Computed values

According to DFT-PBE, monoclinic Na2Bi2S3Te in Cm, no. 8 has a volume of 26.7 Å³ per atom.
According to PET-OMAD-S (machine-learned potential), monoclinic Cd2Sn4S3Se3 in P2/m, no. 10 has a volume of 23.7 Å³ per atom.
At the PET-MAD-S 1.6 (machine-learned potential) level, tetragonal HfZrN2 in P4/nmm, no. 129 (-2.4% biaxial strain parallel to (110)) shows a volume of 11.4 Å³ per atom.
At the DFT-PBE level, Hf3V2Ru2In4 in Pbam shows a volume of 18.8 Å³ per atom.
According to rev-vdW-DF2, trigonal WMoSeTe3 in P3m1, no. 156 (pressurized to 1 GPa) has a volume of 23.5 Å³ per atom.
Measurements on CeB6 (Pm-3m) find a volume of 10.14 Å³/atom (298 K, diffraction). At the revPBE+U level, cubic CeB6 in Pm-3m, no. 221 shows a volume of 10.1 Å³ per atom.
At the DFT-PBEsol level, La3Ti2AlO9 in P4/mmm (+2% biaxial strain in the (100) plane) shows a volume of 11.9 Å³ per atom.
At the DFT-PBEsol level, tetragonal SnGeSi14 in P-42m, no. 111 shows a volume of 20.9 Å³ per atom.